DFT results

La6CuAuGa4 (I4/mmm, No. 139)
functional: rVV10
remark: doubtful: it includes the strain energy of another functional's geometry
E_form: -0.52 eV/atom

RuRhGa2 (P4/mmm, No. 123)
functional: PBEsol
E_form: -0.55 eV/atom

Sr4Ir4AlGaSi2 (I4mm, No. 107)
functional: r2SCAN-L
E_form: -0.69 eV/atom

ZrTiPt (P4/nmm, No. 129)
functional: PBEsol
E_form: -0.70 eV/atom

La2PdIrMg4 (Amm2, No. 38)
functional: vdW-DF-cx
remark: doubtful: it includes the strain energy of another functional's geometry
E_form: -0.47 eV/atom

PtPdAgSb (F-43m, No. 216)
functional: LAK
remark: doubtful: it includes the strain energy of another functional's geometry
E_form: -0.17 eV/atom

LiNa2CuO2 (I4/mmm, No. 139)
functional: RPA@r2SCAN
E_form: -1.36 eV/atom

MgZn3O4 (I4/mmm)
functional: MACE-MPA-0 (machine-learned potential)
E_form: -1.79 eV/atom

RbCa2TaO5 (Immm, No. 71)
functional: r²SCAN
E_form: -3.06 eV/atom

MgZn4SSe4 (R3m, No. 160)
functional: PET-OMAD-S (machine-learned potential)
E_form: -0.79 eV/atom

SrPbO3 (I4/mcm)
functional: LDA
E_form: -2.06 eV/atom
measured: SrPbO3 (Pnma): formation enthalpy -949.4 kJ/mol (powder, 298.15 K, isoperibol solution calorimetry in 6M HCl)

Ca4GeTe5 (I4, No. 79)
functional: AM05
remark: doubtful: it includes the strain energy of another functional's geometry
E_form: -1.29 eV/atom

PdPtCl6 (R-3, No. 148)
functional: HSE06
E_form: -0.36 eV/atom

Pt2NiZn (Cmmm)
functional: LDA
E_form: -0.33 eV/atom

Mg2SeI2 (P-3m1, No. 164)
functional: TM
remark: doubtful: it includes the strain energy of another functional's geometry
E_form: -1.29 eV/atom

InAl2GaAsSb3 (Pm, No. 6)
functional: PBEsol
E_form: -0.14 eV/atom

Pb3SiGe4 (Amm2, No. 38)
functional: vdW-DF-cx
E_form: 0.32 eV/atom

PtRhB2 (I-4m2, No. 119)
functional: PET-MAD-S 1.6 (machine-learned potential)
E_form: -0.13 eV/atom

ordered Mg0.75Hg0.25Te (R3m, No. 160)
functional: PBEsol
E_form: -0.65 eV/atom

HfPdCuGa2 (I-4m2, No. 119)
functional: r²SCAN
E_form: -0.38 eV/atom

Cd3BeSe4 (R3m, No. 160)
functional: r2SCAN+rVV10
E_form: -0.69 eV/atom

Zr2GaSb3 (P-4m2, No. 115)
functional: SevenNet-0 (machine-learned potential)
E_form: -0.57 eV/atom

CaTiO3 (R-3)
functional: SOGGA
E_form: -3.16 eV/atom
measured: CaTiO3 (Pnma): formation enthalpy -1660 kJ/mol, or -3.4409 eV/atom (298 K)

KAlO3 (P4mm, No. 99)
functional: HSE06
E_form: -1.31 eV/atom